Simulation summary

We ran DFT-PBEsol on B20 CoSi (P2<sub>1</sub>3, cubic) and found that its average volume per atom is 10.6 Å³ per atom.
When TiNbN<sub>2</sub> (P-6m2, hexagonal) (uniaxial strain ∥ [0001]: +2%) is calculated with optB88-vdW, the average volume per atom is 10.3 Å³ per atom.
When TiCoPtAl (Pmmm, orthorhombic) is calculated with DFT-PBE, the average volume per atom is 14.0 Å³ per atom.
We ran SevenNet-l3i5 (machine-learned potential) on Fe<sub>3</sub>Co<sub>4</sub>Ni (Amm2, orthorhombic) and found that its average volume per atom is 11.2 Å³ per atom.
We ran GFN1-xTB (tight binding) on Ga5P2As2Sb (I-4m2) (+1.2% biaxial strain in the (001) plane) and found that its average volume per atom is 24.6 Å³ per atom.
We ran PET-OMAD-S (machine-learned potential) on γ-LiBO<sub>2</sub> (uniaxial strain ∥ [001]: -1%) and found that its average volume per atom is 7.1 Å³ per atom. Measurements on unstrained LiBO2 (P21/c) find a volume of 9.26 Å³/atom (diffraction).
We ran GFN1-xTB (tight binding) on SnGe (F-43m) and found that its average volume per atom is 28.3 Å³ per atom.
When PbAl (R-3m) is calculated with DFT-PBE, the average volume per atom is 25.6 Å³ per atom.
We ran r2SCAN+rVV10 on 3R-MoTe<sub>2</sub> and found that its average volume per atom is 25.8 Å³ per atom. Measurements on MoTe2 (P63/mmc) find a volume of 24.96 Å³/atom (diffraction).
We ran SevenNet-l3i5 (machine-learned potential) on TiMoN (I41md) (-0.8% biaxial strain in the (001) plane) and found that its average volume per atom is 12.1 Å³ per atom.
We ran PET-OMat-S (machine-learned potential) on PtVCSn (P3m1) (at 12 GPa) and found that its average volume per atom is 15.6 Å³ per atom.
We ran DFT (LDA) on Sc<sub>3</sub>GaO<sub>6</sub> (R32, rhombohedral) (50% unlike-species pairs, R32 ordering) and found that its average volume per atom is 10.8 Å³ per atom.
We ran PBE+D3(BJ) on MoTaSe<sub>4</sub> (P-6m2, hexagonal) and found that its average volume per atom is 20.5 Å³ per atom.
When HfNiGeSi (Pmn2<sub>1</sub>, orthorhombic) (under biaxial strain of +2.4% in the (010) plane) is calculated with SevenNet-0 (machine-learned potential) (remark: doubtful: it relaxed to a cell whose proportions differ from the given one's by over 8%), the average volume per atom is 16.0 Å³ per atom.
We ran LDA+U on SnWO<sub>5</sub> (I4mm, tetragonal) and found that its average volume per atom is 18.4 Å³ per atom.
When VZr2CN2 (Immm) is calculated with DFT-PBE, the average volume per atom is 11.4 Å³ per atom.
When PrAu₂Cd (Fm3̄m, No. 225) is calculated with MACE-MPA-0 (machine-learned potential) (remark: not the ground state), the average volume per atom is 23.3 Å³ per atom.
We ran rigid-ion Morse (force field) on cubic perovskite BaZrO<sub>3</sub> (under biaxial strain of +1% in the (110) plane) and found that its average volume per atom is 15.0 Å³ per atom. Measurements on unstrained BaZrO3 (Pm-3m) find a volume of 14.73 Å³/atom (diffraction).
We ran DFT-PBEsol on BiNbO<sub>4</sub> (Cmmm, orthorhombic) and found that its average volume per atom is 14.0 Å³ per atom. In the lab, BiNbO4 (P-1) shows a volume of 13.55 Å³/atom (diffraction).
When Li<sub>6</sub>AsPO<sub>8</sub> (P23, cubic) is calculated with vdW-DF, the average volume per atom is 10.7 Å³ per atom.
We ran PET-OMAD-S (machine-learned potential) on Ir<sub>3</sub>AgCu<sub>4</sub>Al<sub>8</sub> (Cm, monoclinic) (under biaxial strain of +0.5% in the (100) plane) and found that its average volume per atom is 14.8 Å³ per atom.
We ran GFN1-xTB (tight binding) on CSi9 (Cm) and found that its average volume per atom is 19.4 Å³ per atom.
When wurtzite HgTe (initialized in the wurtzite phase) is calculated with r2SCAN+rVV10, the average volume per atom is 35.0 Å³ per atom. Experiment gives HgTe (F-43m) a volume of 33.70 Å³/atom (diffraction).
When AlB<sub>5</sub>P<sub>6</sub> (Cm, monoclinic) is calculated with GFN1-xTB (tight binding), the average volume per atom is 13.5 Å³ per atom.
We ran MACE-MPA-0 (machine-learned potential) on zircon-type LuPO<sub>4</sub> (I4<sub>1</sub>/amd, tetragonal) and found that its average volume per atom is 11.7 Å³ per atom. Experimentally, LuPO4 (I41/amd) has a volume of 11.40 Å³/atom (diffraction).
We ran DFT-PBEsol on SiO<sub>2</sub> (Pccn, orthorhombic) (under biaxial strain of +1% in the (100) plane) and found that its average volume per atom is 14.1 Å³ per atom. When unstrained SiO2 (P3121) is measured, the volume is 12.58 Å³/atom (diffraction).
When HfTi3Si4 (Pm) (+2% uniaxial strain along [010]) is calculated with revPBE, the average volume per atom is 15.9 Å³ per atom.
When Pd<sub>7</sub>Ga<sub>3</sub> (C2/m, monoclinic) (under biaxial strain of -1% in the (001) plane) is calculated with PET-OMAD-S (machine-learned potential), the average volume per atom is 14.2 Å³ per atom.
We ran DFT-PBEsol on LaTa<sub>3</sub>O<sub>9</sub> (C2/m, monoclinic) (uniaxial strain ∥ [001]: -0.8%) and found that its average volume per atom is 14.0 Å³ per atom. Measurements on unstrained LaTa3O9 (Pnma) find a volume of 12.11 Å³/atom (diffraction).
When WC-type NbN (P-6m2) is calculated with DFT (LDA), the average volume per atom is 10.7 Å³ per atom. Experiment gives it a volume of 10.44 Å³/atom (diffraction).
We ran DFT-r2SCAN on zinc blende SnC (F-43m, cubic) and found that its average volume per atom is 16.0 Å³ per atom.
When CaF2-type CoSi<sub>2</sub> (P = 12 GPa) is calculated with PET-OMat-S (machine-learned potential), the average volume per atom is 12.2 Å³ per atom. When CoSi2 (Fm-3m) at ambient pressure is measured, the volume is 12.87 Å³/atom (diffraction).